Q: What does r2SCAN give for L12 Pt3Sc (Pm-3m)?
A: The formation energy is -1.1 eV/atom.
As measured, Pt3Sc (Pm-3m) has a formation enthalpy of -0.98 eV/atom.

Q: What does r2SCAN give for tetragonal silicon disulfide (I-42d)?
A: The formation energy is -0.7 eV/atom.
In experiments on SiS2 (Ibam), the formation enthalpy is -250.6 kJ/mol (298 K).

Task: estimate the r²SCAN+rVV10 result for HgSe4Zn3 (P-43m).
Answer: formation energy -0.7 eV/atom

Q: What does HSE06 give for In2S3 (indium sulfide) (R-3c)?
A: The formation energy is -0.6 eV/atom.
Experimentally, In2S3 (I41/amd) has a formation enthalpy of -356 kJ/mol.

Q: What does r²SCAN+rVV10 give for O9Ti2V4 (P-3c1)?
A: The formation energy is -2.9 eV/atom.

Task: estimate the r2SCAN result for chromium gallium carbide MAX phase (spin-unpolarized).
Answer: formation energy 0.0 eV/atom

Task: estimate the r²SCAN+rVV10 result for Ag2GeTe4Tl2 (Ibam).
Answer: formation energy -0.2 eV/atom

Task: estimate the LDA result for Ag3Sn (Pmmn).
Answer: formation energy 0.0 eV/atom
In experiments on it, the formation enthalpy is -18.8 kJ/mol (extrapolated from measurements at 327 to 427 K, at 298 K, by electromotive force measurements).

Q: What does r²SCANh give for Bi16Mg7O48Tl (Fmmm)?
A: The formation energy is -1.3 eV/atom.

Task: estimate the HSE06 result for LaMgAl11O19 (lanthanum magnesium hexaaluminate) (P6_3mc).
Answer: formation energy -3.2 eV/atom

Task: estimate the r2SCAN result for NPd14Ru2Te16 (Amm2) (spin-unpolarized).
Answer: formation energy -0.2 eV/atom

Task: estimate the r2SCAN result for LiSi2Y2 (P4/mbm).
Answer: formation energy -0.7 eV/atom

Task: estimate the r2SCAN result for Al10Ge2O19 (Cmc2_1).
Answer: formation energy -3.0 eV/atom

Q: What does r2SCAN give for NaMg31Ge16 (I-43m)?
A: The formation energy is -0.3 eV/atom.

Task: estimate the HSE06 result for Na4HgO3 (C2/c).
Answer: formation energy -1.1 eV/atom

Task: estimate the r²SCAN+D4 result for Ag2Cl6Se (R-3).
Answer: formation energy -0.5 eV/atom

Task: estimate the r²SCAN+rVV10 result for FeReZr (Amm2).
Answer: formation energy -0.3 eV/atom

Task: estimate the r2SCAN result for Fe10LuSi2 (C2/m).
Answer: formation energy -0.2 eV/atom

Q: What does PBEsol give for ScZr (P-6m2)?
A: The formation energy is 0.0 eV/atom.

Q: What does r2SCAN give for As4Cl2Cu4La5O4 (I4/mmm)?
A: The formation energy is -2.1 eV/atom.

Task: estimate the r²SCAN+rVV10 result for GeTh (Fm-3m).
Answer: formation energy -0.9 eV/atom

Q: What does r2SCAN give for Nb3O20TaV4 (Pm)?
A: The formation energy is -2.7 eV/atom.

Q: What does r²SCAN+rVV10 give for AsCuO4Pb (P-1)?
A: The formation energy is -1.3 eV/atom.

Task: estimate the r2SCAN result for GeHgS4Zn (I-4).
Answer: formation energy -0.5 eV/atom

Q: What does r2SCAN give for K3O7Si2Y (P6_3/mmc)?
A: The formation energy is -2.9 eV/atom.

Q: What does HSE06+D3 give for ZnGeC8O8N12H20Cl4 (P-1)?
A: The formation energy is -0.7 eV/atom.

Q: What does r2SCAN give for CNb2S MAX phase (P6_3/mmc)?
A: The formation energy is -0.9 eV/atom.

Task: estimate the r²SCAN+rVV10 result for CaYAlO4 (CALYO) (I4mm).
Answer: formation energy -3.6 eV/atom

Task: estimate the r²SCAN+rVV10 result for Hg3In2Te6 (C2).
Answer: formation energy -0.3 eV/atom

Q: What does r2SCAN give for AgMg2Sc (Cmcm)?
A: The formation energy is -0.1 eV/atom.

Task: estimate the r2SCAN result for ScAsO3 (P21/m).
Answer: formation energy -2.5 eV/atom

Task: estimate the r2SCAN result for Ni3Sn-type LaAl3 (P63/mmc).
Answer: formation energy -0.5 eV/atom
Experiment gives it a formation enthalpy of -176 kJ/mol, or -0.456 eV/atom (powder, direct calorimetry).